Computed values

TaBO4 (I41/amd); Boltzmann equation in r²SCAN; proportion of κL due to wave-like phonon tunnelling at 300 K (Boltzmann equation, r2SCAN) 1.00 %; anisotropy factor κ_lat(max)/κ_lat(min) at T = 300 K from the BTE with the r2SCAN meta-GGA 1.20; 300 K lattice thermal conductivity (LTC) in the lowest-κ direction from r2SCAN Boltzmann transport calculations 43.13 W/(m K); mode-averaged phonon linewidth normalized by frequency at 300 K with the r2SCAN meta-GGA 0.6 %; average κL (r2SCAN, 300 K) 46.02 W/(m K)
Bi2S2Se (#166); Boltzmann equation in r²SCAN+rVV10; proportion of κL due to wave-like phonon tunnelling at 300 K (Boltzmann equation, r2SCAN) 6.00 %; anisotropy factor κ_lat(max)/κ_lat(min) at T = 300 K from the BTE with the r2SCAN meta-GGA 3.38; 300 K lattice thermal conductivity (LTC) in the lowest-κ direction from r2SCAN Boltzmann transport calculations 0.92 W/(m K); average phonon linewidth-to-frequency ratio at 300 K from the Boltzmann transport equation with r2SCAN 3.50 %; mean phonon thermal conductivity κph at 300 K calculated using r2SCAN with van der Waals corrections 2.38 W/(m K); vs expt.: Bi2S2Se (Pnma): thermal conductivity = 0.87 W/(m K) (polycrystal, 99% dense, 295 K, less the electrons' part, laser flash)
Ag2GaInTe4 (#82); Boltzmann equation in r²SCAN; proportion of κL due to wave-like phonon tunnelling at 300 K (Boltzmann equation, r2SCAN) 5.00 %; r2SCAN anisotropy ratio (max/min) of the lattice thermal conductivity κL at 300 K 1.05; lowest directional κL at 300 K (r2SCAN) 1.64 W/(m K); mode-averaged phonon linewidth normalized by frequency at 300 K with the r2SCAN meta-GGA 4.0 %; average lattice thermal conductivity at 300 K from the Boltzmann transport equation with r2SCAN 1.70 W/(m K)
Pr4AgTe3 (Cmmm); Boltzmann equation in r²SCAN+rVV10; proportion of κL due to wave-like phonon tunnelling at 300 K (Boltzmann equation, r2SCAN) 2.92 %; mean fractional phonon linewidth ⟨Γ/ω⟩ at T = 300 K from vdW-corrected r²SCAN 0.8 %
SSeSi (#14); Boltzmann equation in r²SCAN+rVV10; proportion of κL due to wave-like phonon tunnelling at 300 K (Boltzmann equation, r2SCAN) 2.19 %; anisotropy factor κ_lat(max)/κ_lat(min) at T = 300 K from the BTE with the r2SCAN meta-GGA 6.95; 300 K lattice thermal conductivity (LTC) in the lowest-κ direction from r2SCAN Boltzmann transport calculations 0.87 W/(m K); average phonon linewidth-to-frequency ratio at 300 K from the Boltzmann transport equation with r2SCAN 0.95 %; mean phonon thermal conductivity κph at 300 K calculated using r2SCAN with van der Waals corrections 3.29 W/(m K)
AsCa2I (#166); Boltzmann equation in r²SCAN+rVV10; proportion of κL due to wave-like phonon tunnelling at 300 K (Boltzmann equation, r2SCAN) 2.92 %; anisotropy factor κ_lat(max)/κ_lat(min) at T = 300 K from the BTE with the r2SCAN meta-GGA 1.79; 300 K lattice thermal conductivity (LTC) in the lowest-κ direction from r2SCAN Boltzmann transport calculations 1.61 W/(m K); average phonon linewidth-to-frequency ratio at 300 K from the Boltzmann transport equation with r2SCAN 1.99 %; mean phonon thermal conductivity κph at 300 K calculated using r2SCAN with van der Waals corrections 2.5 W/(m K)
BeMgSb4Sn2 (#82); Boltzmann equation in r²SCAN+rVV10; proportion of κL due to wave-like phonon tunnelling at 300 K (Boltzmann equation, r2SCAN) 0.35 %; anisotropy factor κ_lat(max)/κ_lat(min) at T = 300 K from the BTE with the r2SCAN meta-GGA 1.12; 300 K lattice thermal conductivity (LTC) in the lowest-κ direction from r2SCAN Boltzmann transport calculations 10.06 W/(m K); average phonon linewidth-to-frequency ratio at 300 K from the Boltzmann transport equation with r2SCAN 0.83 %; mean phonon thermal conductivity κph at 300 K calculated using r2SCAN with van der Waals corrections 10.9 W/(m K)
In3AlP4 (P-43m); Boltzmann equation in r²SCAN+rVV10; proportion of κL due to wave-like phonon tunnelling at 300 K (Boltzmann equation, r2SCAN) 0.45 %; anisotropy factor κ_lat(max)/κ_lat(min) at T = 300 K from the BTE with the r2SCAN meta-GGA 1.00; 300 K lattice thermal conductivity (LTC) in the lowest-κ direction from r2SCAN Boltzmann transport calculations 37.70 W/(m K); average phonon linewidth-to-frequency ratio at 300 K from the Boltzmann transport equation with r2SCAN 0.51 %; average lattice thermal conductivity at 300 K from the Boltzmann transport equation with r2SCAN 37.70 W/(m K)
Ge3O12Sc4 (#2); Boltzmann equation in r²SCAN; proportion of κL due to wave-like phonon tunnelling at 300 K (Boltzmann equation, r2SCAN) 19.27 %; anisotropy factor κ_lat(max)/κ_lat(min) at T = 300 K from the BTE with the r2SCAN meta-GGA 1.25; 300 K lattice thermal conductivity (LTC) in the lowest-κ direction from r2SCAN Boltzmann transport calculations 4.20 W/(m K); average phonon linewidth-to-frequency ratio at 300 K from the Boltzmann transport equation with r2SCAN 3.20 %; average lattice thermal conductivity at 300 K from the Boltzmann transport equation with r2SCAN 4.58 W/(m K); average lattice thermal conductivity at 300 K for a grain size of 20 nm (r2SCAN) 2.72 W/(m K)
Cu2MgSiTeS3 (Cm); Boltzmann equation in r²SCAN; proportion of κL due to wave-like phonon tunnelling at 300 K (Boltzmann equation, r2SCAN) 3.13 %; anisotropy factor κ_lat(max)/κ_lat(min) at T = 300 K from the BTE with the r2SCAN meta-GGA 1.21; 300 K lattice thermal conductivity (LTC) in the lowest-κ direction from r2SCAN Boltzmann transport calculations 3.94 W/(m K); mode-averaged phonon linewidth normalized by frequency at 300 K with the r2SCAN meta-GGA 3.2 %; average lattice thermal conductivity at 300 K from the Boltzmann transport equation with r2SCAN 4.46 W/(m K)
O5SiTm2 (#14); Boltzmann equation in r²SCAN; proportion of κL due to wave-like phonon tunnelling at 300 K (Boltzmann equation, r2SCAN) 11.87 %; anisotropy factor κ_lat(max)/κ_lat(min) at T = 300 K from the BTE with the r2SCAN meta-GGA 2.06; 300 K lattice thermal conductivity (LTC) in the lowest-κ direction from r2SCAN Boltzmann transport calculations 2.18 W/(m K); average phonon linewidth-to-frequency ratio at 300 K from the Boltzmann transport equation with r2SCAN 2.09 %; average κL (r2SCAN, 300 K) 3.58 W/(m K)
B3 MgSe; Boltzmann equation in r²SCAN+rVV10; proportion of κL due to wave-like phonon tunnelling at 300 K (Boltzmann equation, r2SCAN) 0.69 %; anisotropy factor κ_lat(max)/κ_lat(min) at T = 300 K from the BTE with the r2SCAN meta-GGA 1.00; 300 K lattice thermal conductivity (LTC) in the lowest-κ direction from r2SCAN Boltzmann transport calculations 25.40 W/(m K); average phonon linewidth-to-frequency ratio at 300 K from the Boltzmann transport equation with r2SCAN 0.69 %; mean phonon thermal conductivity κph at 300 K calculated using r2SCAN with van der Waals corrections 25.4 W/(m K)
O6SnTa2 (#15); Boltzmann equation in r²SCAN; proportion of κL due to wave-like phonon tunnelling at 300 K (Boltzmann equation, r2SCAN) 14.46 %; anisotropy factor κ_lat(max)/κ_lat(min) at T = 300 K from the BTE with the r2SCAN meta-GGA 1.85; 300 K lattice thermal conductivity (LTC) in the lowest-κ direction from r2SCAN Boltzmann transport calculations 2.44 W/(m K); average phonon linewidth-to-frequency ratio at 300 K from the Boltzmann transport equation with r2SCAN 3.08 %; average κL (r2SCAN, 300 K) 3.28 W/(m K)
K2SnTe3 (#64); Boltzmann equation in r²SCAN+rVV10; proportion of κL due to wave-like phonon tunnelling at 300 K (Boltzmann equation, r2SCAN) 15.00 %; anisotropy factor κ_lat(max)/κ_lat(min) at T = 300 K from the BTE with the r2SCAN meta-GGA 1.33; 300 K lattice thermal conductivity (LTC) in the lowest-κ direction from r2SCAN Boltzmann transport calculations 0.53 W/(m K); average phonon linewidth-to-frequency ratio at 300 K from the Boltzmann transport equation with r2SCAN 3.10 %; mean phonon thermal conductivity κph at 300 K calculated using r2SCAN with van der Waals corrections 0.64 W/(m K)
Cd4Se5Zn (#160); Boltzmann equation in r²SCAN+rVV10; proportion of κL due to wave-like phonon tunnelling at 300 K (Boltzmann equation, r2SCAN) 3.38 %; anisotropy factor κ_lat(max)/κ_lat(min) at T = 300 K from the BTE with the r2SCAN meta-GGA 1.11; 300 K lattice thermal conductivity (LTC) in the lowest-κ direction from r2SCAN Boltzmann transport calculations 3.70 W/(m K); average phonon linewidth-to-frequency ratio at 300 K from the Boltzmann transport equation with r2SCAN 2.34 %; average lattice thermal conductivity at 300 K from the Boltzmann transport equation with r2SCAN 3.97 W/(m K)
In3AlAs4 (P-43m); Boltzmann equation in r²SCAN+rVV10; proportion of κL due to wave-like phonon tunnelling at 300 K (Boltzmann equation, r2SCAN) 0.85 %; anisotropy factor κ_lat(max)/κ_lat(min) at T = 300 K from the BTE with the r2SCAN meta-GGA 1.00; 300 K lattice thermal conductivity (LTC) in the lowest-κ direction from r2SCAN Boltzmann transport calculations 17.35 W/(m K); average phonon linewidth-to-frequency ratio at 300 K from the Boltzmann transport equation with r2SCAN 0.63 %; mean phonon thermal conductivity κph at 300 K calculated using r2SCAN with van der Waals corrections 17.4 W/(m K)
CsErO2 (#194); Boltzmann equation in r²SCAN; proportion of κL due to wave-like phonon tunnelling at 300 K (Boltzmann equation, r2SCAN) 2.00 %; anisotropy factor κ_lat(max)/κ_lat(min) at T = 300 K from the BTE with the r2SCAN meta-GGA 1.77; 300 K lattice thermal conductivity (LTC) in the lowest-κ direction from r2SCAN Boltzmann transport calculations 5.19 W/(m K); average phonon linewidth-to-frequency ratio at 300 K from the Boltzmann transport equation with r2SCAN 2.40 %; average κL (r2SCAN, 300 K) 7.86 W/(m K)
AgIn5S8 (F-43m); Boltzmann equation in r²SCAN+rVV10; proportion of κL due to wave-like phonon tunnelling at 300 K (Boltzmann equation, r2SCAN) 10.59 %; anisotropy factor κ_lat(max)/κ_lat(min) at T = 300 K from the BTE with the r2SCAN meta-GGA 1.00; 300 K lattice thermal conductivity (LTC) in the lowest-κ direction from r2SCAN Boltzmann transport calculations 2.45 W/(m K); average phonon linewidth-to-frequency ratio at 300 K from the Boltzmann transport equation with r2SCAN 2.93 %; average lattice thermal conductivity at 300 K from the Boltzmann transport equation with r2SCAN 2.45 W/(m K); direction-averaged lattice thermal conductivity κL for 50 nm grains at 300 K from dispersion-corrected r2SCAN 1.2 W/(m K); vs expt.: AgIn5S8 (alloy, Fd-3m): thermal conductivity = 2.6 W/(m K) (300 K, absolute steady-state method)
KSb2Se4 (#2); Boltzmann equation in r²SCAN+rVV10; proportion of κL due to wave-like phonon tunnelling at 300 K (Boltzmann equation, r2SCAN) 27.56 %; anisotropy factor κ_lat(max)/κ_lat(min) at T = 300 K from the BTE with the r2SCAN meta-GGA 2.08; 300 K lattice thermal conductivity (LTC) in the lowest-κ direction from r2SCAN Boltzmann transport calculations 0.40 W/(m K); average phonon linewidth-to-frequency ratio at 300 K from the Boltzmann transport equation with r2SCAN 4.96 %; average lattice thermal conductivity at 300 K from the Boltzmann transport equation with r2SCAN 0.63 W/(m K)
Sc4InN3 (P63/mmc); Boltzmann equation in r²SCAN; proportion of κL due to wave-like phonon tunnelling at 300 K (Boltzmann equation, r2SCAN) 1.05 %; average phonon linewidth-to-frequency ratio at 300 K from the Boltzmann transport equation with r2SCAN 0.75 %
Al2SeSi (#122); Boltzmann equation in r²SCAN+rVV10; proportion of κL due to wave-like phonon tunnelling at 300 K (Boltzmann equation, r2SCAN) 0.76 %; anisotropy factor κ_lat(max)/κ_lat(min) at T = 300 K from the BTE with the r2SCAN meta-GGA 1.06; 300 K lattice thermal conductivity (LTC) in the lowest-κ direction from r2SCAN Boltzmann transport calculations 18.15 W/(m K); average phonon linewidth-to-frequency ratio at 300 K from the Boltzmann transport equation with r2SCAN 0.78 %; mean phonon thermal conductivity κph at 300 K calculated using r2SCAN with van der Waals corrections 18.9 W/(m K)
cubic BaO3Sn; Boltzmann equation in r²SCAN; proportion of κL due to wave-like phonon tunnelling at 300 K (Boltzmann equation, r2SCAN) 3.54 %; anisotropy factor κ_lat(max)/κ_lat(min) at T = 300 K from the BTE with the r2SCAN meta-GGA 1.00; 300 K lattice thermal conductivity (LTC) in the lowest-κ direction from r2SCAN Boltzmann transport calculations 8.47 W/(m K); average phonon linewidth-to-frequency ratio at 300 K from the Boltzmann transport equation with r2SCAN 2.27 %; average lattice thermal conductivity at 300 K from the Boltzmann transport equation with r2SCAN 8.47 W/(m K); average lattice thermal conductivity at 300 K for a grain size of 20 nm (r2SCAN) 4.41 W/(m K); vs expt.: thermal conductivity = 9.7 W/(m K) (ceramic, 298 K, 95% dense, laser flash)
SrGd2O4 (Pnma); Boltzmann equation in r²SCAN; proportion of κL due to wave-like phonon tunnelling at 300 K (Boltzmann equation, r2SCAN) 14.63 %; average phonon linewidth-to-frequency ratio at 300 K from the Boltzmann transport equation with r2SCAN 3.48 %
KSb3O4Cl2 (Amm2); Boltzmann equation in r²SCAN+rVV10; proportion of κL due to wave-like phonon tunnelling at 300 K (Boltzmann equation, r2SCAN) 13.49 %; anisotropy factor κ_lat(max)/κ_lat(min) at T = 300 K from the BTE with the r2SCAN meta-GGA 3.35; 300 K lattice thermal conductivity (LTC) in the lowest-κ direction from r2SCAN Boltzmann transport calculations 1.01 W/(m K); average phonon linewidth-to-frequency ratio at 300 K from the Boltzmann transport equation with r2SCAN 4.80 %; average lattice thermal conductivity at 300 K from the Boltzmann transport equation with r2SCAN 2.54 W/(m K)
chalcopyrite BCuS2; Boltzmann equation in r²SCAN; proportion of κL due to wave-like phonon tunnelling at 300 K (Boltzmann equation, r2SCAN) 1.93 %; anisotropy factor κ_lat(max)/κ_lat(min) at T = 300 K from the BTE with the r2SCAN meta-GGA 1.17; 300 K lattice thermal conductivity (LTC) in the lowest-κ direction from r2SCAN Boltzmann transport calculations 11.00 W/(m K); average phonon linewidth-to-frequency ratio at 300 K from the Boltzmann transport equation with r2SCAN 1.60 %; average lattice thermal conductivity at 300 K from the Boltzmann transport equation with r2SCAN 11.61 W/(m K)
BaO8P2Zn2 (#14); Boltzmann equation in r²SCAN; proportion of κL due to wave-like phonon tunnelling at 300 K (Boltzmann equation, r2SCAN) 30.20 %; anisotropy factor κ_lat(max)/κ_lat(min) at T = 300 K from the BTE with the r2SCAN meta-GGA 1.33; 300 K lattice thermal conductivity (LTC) in the lowest-κ direction from r2SCAN Boltzmann transport calculations 1.01 W/(m K); average phonon linewidth-to-frequency ratio at 300 K from the Boltzmann transport equation with r2SCAN 4.56 %; average κL (r2SCAN, 300 K) 1.12 W/(m K)
HgS2Zn (#160); Boltzmann equation in r²SCAN; proportion of κL due to wave-like phonon tunnelling at 300 K (Boltzmann equation, r2SCAN) 5.94 %; r2SCAN anisotropy ratio (max/min) of the lattice thermal conductivity κL at 300 K 1.69; lowest directional κL at 300 K (r2SCAN) 1.18 W/(m K); mode-averaged phonon linewidth normalized by frequency at 300 K with the r2SCAN meta-GGA 4.6 %; average lattice thermal conductivity at 300 K from the Boltzmann transport equation with r2SCAN 1.72 W/(m K)
BiGeNaTe3 (#156); Boltzmann equation in r²SCAN+rVV10; proportion of κL due to wave-like phonon tunnelling at 300 K (Boltzmann equation, r2SCAN) 21.52 %; anisotropy factor κ_lat(max)/κ_lat(min) at T = 300 K from the BTE with the r2SCAN meta-GGA 2.03; 300 K lattice thermal conductivity (LTC) in the lowest-κ direction from r2SCAN Boltzmann transport calculations 0.49 W/(m K); average phonon linewidth-to-frequency ratio at 300 K from the Boltzmann transport equation with r2SCAN 4.87 %; average lattice thermal conductivity at 300 K from the Boltzmann transport equation with r2SCAN 0.83 W/(m K)
AsGaMg2N4 (#31); Boltzmann equation in r²SCAN; proportion of κL due to wave-like phonon tunnelling at 300 K (Boltzmann equation, r2SCAN) 0.39 %; anisotropy factor κ_lat(max)/κ_lat(min) at T = 300 K from the BTE with the r2SCAN meta-GGA 1.46; lowest directional κL at 300 K (r2SCAN) 45.6 W/(m K); average phonon linewidth-to-frequency ratio at 300 K from the Boltzmann transport equation with r2SCAN 0.52 %; average lattice thermal conductivity at 300 K from the Boltzmann transport equation with r2SCAN 59.12 W/(m K)
GeMg2O4 (#12); Boltzmann equation in r²SCAN; proportion of κL due to wave-like phonon tunnelling at 300 K (Boltzmann equation, r2SCAN) 3.80 %; anisotropy factor κ_lat(max)/κ_lat(min) at T = 300 K from the BTE with the r2SCAN meta-GGA 1.46; 300 K lattice thermal conductivity (LTC) in the lowest-κ direction from r2SCAN Boltzmann transport calculations 10.45 W/(m K); average phonon linewidth-to-frequency ratio at 300 K from the Boltzmann transport equation with r2SCAN 3.15 %; average κL (r2SCAN, 300 K) 12.6 W/(m K)
B4Mg (#62); Boltzmann equation in r²SCAN; proportion of κL due to wave-like phonon tunnelling at 300 K (Boltzmann equation, r2SCAN) 4.00 %; anisotropy factor κ_lat(max)/κ_lat(min) at T = 300 K from the BTE with the r2SCAN meta-GGA 1.68; 300 K lattice thermal conductivity (LTC) in the lowest-κ direction from r2SCAN Boltzmann transport calculations 10.03 W/(m K); mode-averaged phonon linewidth normalized by frequency at 300 K with the r2SCAN meta-GGA 1.1 %; average lattice thermal conductivity at 300 K from the Boltzmann transport equation with r2SCAN 12.98 W/(m K)
NaO8Ta3 (#72); Boltzmann equation in r²SCAN; proportion of κL due to wave-like phonon tunnelling at 300 K (Boltzmann equation, r2SCAN) 23.49 %; anisotropy factor κ_lat(max)/κ_lat(min) at T = 300 K from the BTE with the r2SCAN meta-GGA 1.66; 300 K lattice thermal conductivity (LTC) in the lowest-κ direction from r2SCAN Boltzmann transport calculations 2.44 W/(m K); average phonon linewidth-to-frequency ratio at 300 K from the Boltzmann transport equation with r2SCAN 3.63 %; average κL (r2SCAN, 300 K) 3.16 W/(m K)